According to PET-OMat-S (machine-learned potential), tetragonal Li₂VSbO₆ (space group P4/m) has a G_VRH of 98.73 GPa, an E_VRH of 243.5 GPa, a C11 of 246.9 GPa, a C12 of 118.4 GPa, a C13 of 61.94 GPa and a C33 of 400.2 GPa. According to SevenNet-0 (machine-learned potential), Cd2SeTe (space group R3m) has a G_VRH of 9.50 GPa, an E_VRH of 26.19 GPa, a C11 of 47.76 GPa, a C12 of 28.31 GPa, a C13 of 28.55 GPa and a C33 of 58.69 GPa. According to PET-OMAD-S (machine-learned potential), cubic SrHfO₃ (space group Pm-3m) has a G_VRH of 99.21 GPa, an E_VRH of 248.8 GPa, a C11 of 355.1 GPa, a C12 of 74.98 GPa, a C44 of 78.53 GPa and an isotropic Poisson ratio (VRH) of 0.254. As measured, SrHfO3 (orthorhombic perovskite, Pnma) has a shear modulus of 87.9 GPa (ceramic, 298 K, 91% dense, ultrasonic pulse-echo). As measured, SrHfO3 (perovskite, Pnma) has a Young's modulus of 194 GPa. According to EAM (force field), hcp Au (space group P6₃/mmc) has a G_VRH of 29.36 GPa, an E_VRH of 83.24 GPa, a total energy with respect to the face-centered cubic phase of 9.54 meV per atom, an isotropic Poisson ratio (VRH) of 0.418, a polycrystalline P-wave velocity of 3.270 km s⁻¹ and an aggregate shear-wave velocity VS of 1.229 km s⁻¹. When Au (Fm-3m) is measured, the transverse speed of sound is 1.2 km/s (polycrystal, 295 K). When Au (fcc, Fm-3m) is measured, the shear modulus is 28 GPa (293 K), the Young's modulus is 80 GPa (298 K) and the Poisson's ratio is 0.44. When Au (phase not stated) is measured, the longitudinal speed of sound is 3.24 km/s (hard drawn, isotropic). According to PET-OMat-S (machine-learned potential), cubic CuGaSi (copper gallium silicide) (space group P-43m) has a G_VRH of 8.02 GPa, an E_VRH of 23.33 GPa, a maximum zone-centre phonon frequency ω_max of the modelled cell of 302.2 1/cm and an energy relative to the F-43m ordering of -7.810 meV per atom. According to RPBE, cubic GeZrO₃ (space group Pm-3m) has a G_VRH of 70.44 GPa, an E_VRH of 183.8 GPa, a C11 of 297.0 GPa, a C12 of 86.77 GPa and a C44 of 53.61 GPa. At the MACE-MPA-0 (machine-learned potential) level, monoclinic Ga₅AlP₄As₂ (space group Cm) shows a G_VRH of 42.11 GPa, an E_VRH of 107.6 GPa, an isotropic Poisson ratio (VRH) of 0.278, a Vickers hardness predicted by an empirical model of 6.358 GPa, a polycrystalline P-wave velocity of 5.749 km s⁻¹ and an aggregate shear-wave velocity VS of 3.189 km s⁻¹. According to MACE-MPA-0 (machine-learned potential), CdHgZnSe3 (space group P3m1) has a G_VRH of 14.65 GPa, an E_VRH of 39.51 GPa, a C11 of 66.62 GPa, a C12 of 32.27 GPa, a C13 of 28.66 GPa and a C33 of 78.52 GPa. At the EAM (force field) level, orthorhombic Ti₃Pt₂CuAl₆ intermetallic (space group Imm2) shows a G_VRH of 37.76 GPa, an E_VRH of 102.6 GPa, an isotropic Poisson ratio (VRH) of 0.358, a polycrystalline P-wave velocity of 5.074 km s⁻¹, an aggregate shear-wave velocity VS of 2.386 km s⁻¹ and a Debye temperature (elastic) of 318.4 K. At the SevenNet-0 (machine-learned potential) level, tetragonal In₄GaAs₂Bi₃ (space group I-4m2) shows a G_VRH of 11.20 GPa, an E_VRH of 30.49 GPa, a C11 of 44.18 GPa, a C12 of 28.22 GPa, a C13 of 33.70 GPa and a C33 of 55.12 GPa. According to SevenNet-0 (machine-learned potential), tetragonal KZnBi intermetallic (space group P4/nmm) has a G_VRH of 7.68 GPa, an E_VRH of 20.32 GPa, a C11 of 37.86 GPa, a C12 of 10.03 GPa, a C13 of 13.74 GPa and a C33 of 23.65 GPa. According to PET-OMat-S (machine-learned potential), orthorhombic RuNiCo intermetallic (space group Imm2) has a G_VRH of 119.8 GPa, an E_VRH of 300.4 GPa, an isotropic Poisson ratio (VRH) of 0.254, a polycrystalline P-wave velocity of 5.903 km s⁻¹, an aggregate shear-wave velocity VS of 3.390 km s⁻¹ and a Debye temperature (elastic) of 495.0 K. According to r²SCAN, diamond-cubic Ge (space group Fd-3m) has a G_VRH of 55.10 GPa, an E_VRH of 132.3 GPa, a C11 of 128.0 GPa, a C12 of 46.30 GPa and a C44 of 67.33 GPa. As measured, Ge (Fd-3m) has a shear modulus of 54.5 GPa (isotropic aggregate from single-crystal elastic constants), a Young's modulus of 129 GPa, a C11 of 128.9 GPa (cubic, single crystal), a C12 of 49.23 GPa and a C44 of 67 GPa (single crystal, 293 K, ultrasonic). At the r²SCAN level, cubic GaAs (gallium arsenide) (space group Pa-3) (same cell size and shape as InAs) shows a G_VRH of 28.89 GPa, an E_VRH of 58.15 GPa, a C11 of 55.13 GPa, a C12 of 1.89 GPa, a C44 of 30.51 GPa and an isotropic Poisson ratio (VRH) of 0.006. Experiment gives unstrained GaAs (F-43m) a shear modulus of 47 GPa (polycrystal, 298 K) and a Young's modulus of 119 GPa (single crystal). Experiment gives unstrained GaAs (sphalerite, F-43m) a Poisson's ratio of 0.29. According to PET-OMAD-S (machine-learned potential), Lu3ZrP4 (space group Pm-3m) has a G_VRH of 46.52 GPa, an E_VRH of 118.6 GPa, a C11 of 217.7 GPa, a C12 of 22.79 GPa, a C44 of 26.93 GPa and an isotropic Poisson ratio (VRH) of 0.275. At the MACE-MPA-0 (machine-learned potential) level, Al2AsSb (space group P3m1) shows a G_VRH of 27.82 GPa, an E_VRH of 72.57 GPa, a C11 of 96.77 GPa, a C12 of 43.61 GPa, a C13 of 39.32 GPa and a C33 of 119.8 GPa. At the rigid-ion Morse (force field) level, SrCaO2 (space group R-3m) (at 4 GPa) shows a G_VRH of 56.30 GPa, an E_VRH of 145.3 GPa, a C11 of 185.4 GPa, a C12 of 67.88 GPa, a C13 of 92.22 GPa and a C33 of 166.8 GPa. According to GGA-PBEsol, monoclinic HfZrO₄ (hafnium zirconium oxide) (space group P2₁/c) has a G_VRH of 98.72 GPa, an E_VRH of 257.0 GPa, a ΔE relative to Pmmn of 30.71 meV per atom, an isotropic Poisson ratio (VRH) of 0.302 and a polycrystalline P-wave velocity of 6.885 km s⁻¹. At the EAM (force field) level, cubic Ni (space group Fm-3m) shows a G_VRH of 86.38 GPa, an E_VRH of 223.6 GPa, a C11 of 247.0 GPa, a C12 of 148.4 GPa, a C44 of 125.7 GPa and an isotropic Poisson ratio (VRH) of 0.294. In the lab, it shows a shear modulus of 77 GPa (approximate), a Young's modulus of 210 GPa (fcc), a C11 of 248.1 GPa (single crystal, 300 K), a C12 of 153 GPa (fcc), a C44 of 124.2 GPa (fcc) and a Poisson's ratio of 0.306 (293 K). According to MACE-MPA-0 (machine-learned potential), Sc2PbHfO6 (space group Pmn21) has a G_VRH of 65.77 GPa and an E_VRH of 172.2 GPa. According to PET-OMat-S (machine-learned potential), rhombohedral MgCoO₂ (magnesium cobalt oxide) (space group R-3m) has a G_VRH of 102.3 GPa, an E_VRH of 248.3 GPa, a C11 of 289.4 GPa, a C12 of 78.02 GPa, a C13 of 66.37 GPa and a C33 of 300.8 GPa. At the PET-OMat-S (machine-learned potential) level, RbAgCuBr4 (space group I-4m2) shows a G_VRH of 8.15 GPa, an E_VRH of 20.86 GPa, a C11 of 55.03 GPa, a C12 of 33.97 GPa, a C13 of 3.69 GPa and a C33 of 9.94 GPa. At the DFT-LDA level, trigonal InSbNAs (space group P3m1) shows a G_VRH of 22.42 GPa, an E_VRH of 61.21 GPa, a C11 of 106.7 GPa, a C12 of 81.15 GPa, a C13 of 41.29 GPa and a C33 of 139.8 GPa. According to MACE-MPA-0 (machine-learned potential), rhombohedral VCo₃GeSi₃ (space group R3) has a G_VRH of 90.30 GPa, an E_VRH of 234.5 GPa, a C11 of 316.1 GPa, a C12 of 136.5 GPa, a C13 of 133.0 GPa and a C33 of 310.8 GPa. At the PET-OMat-S (machine-learned potential) level, PdRh3 (space group Pm-3m) shows a G_VRH of 103.6 GPa, an E_VRH of 268.6 GPa, a C11 of 316.2 GPa, a C12 of 172.3 GPa, a C44 of 132.2 GPa and an isotropic Poisson ratio (VRH) of 0.297. According to revTPSS, cubic perovskite PbSnO₃ (space group Pm-3m) (P = 5 GPa) has a G_VRH of 95.60 GPa, an E_VRH of 245.8 GPa, a C11 of 348.4 GPa, a C12 of 112.7 GPa and a C44 of 83.08 GPa. At the PET-OMat-S (machine-learned potential) level, rhombohedral Ga₅P₃Sb₂ (space group R3m) shows a G_VRH of 33.58 GPa, an E_VRH of 84.22 GPa, a C11 of 103.9 GPa, a C12 of 31.92 GPa, a C13 of 31.31 GPa and a C33 of 117.5 GPa. At the SevenNet-0+D3(BJ) (machine-learned potential) level, β-Sn3N4 (space group P63/m) shows a G_VRH of 27.98 GPa, an E_VRH of 77.37 GPa, a C11 of 148.0 GPa, a C12 of 102.7 GPa, a C13 of 69.17 GPa and a C33 of 214.5 GPa. In experiments on Sn3N4 (γ, spinel, Fd-3m), the shear modulus is 64 GPa (nanoindentation). According to MACE-MPA-0 (machine-learned potential), trigonal Ta₄TiNbC₂N₄ (space group P3m1) has a G_VRH of 97.67 GPa, an E_VRH of 265.1 GPa, a C11 of 547.1 GPa, a C12 of 235.6 GPa, a C13 of 162.9 GPa and a C33 of 563.2 GPa. At the GGA-PBE level, HgGeNAs (space group P3m1) (remark: doubtful) shows a G_VRH of 27.50 GPa, an E_VRH of 72.42 GPa, a C11 of 111.5 GPa, a C12 of 47.78 GPa, a C13 of 30.97 GPa and a C33 of 151.8 GPa. At the PET-OMat-S (machine-learned potential) level, WMoCo5Ir (space group Amm2) shows a G_VRH of 133.1 GPa, an E_VRH of 340.2 GPa, an isotropic Poisson ratio (VRH) of 0.278, a polycrystalline P-wave velocity of 5.746 km s⁻¹, an aggregate shear-wave velocity VS of 3.187 km s⁻¹ and a Debye temperature (elastic) of 459.8 K. At the PET-OMat-S (machine-learned potential) level, rhombohedral Hf₃Nb₃SnSb (hafnium niobium tin antimonide) (space group R3) shows a G_VRH of 37.63 GPa, an E_VRH of 102.7 GPa, a C11 of 171.9 GPa, a C12 of 95.10 GPa, a C13 of 108.7 GPa and a C33 of 171.7 GPa.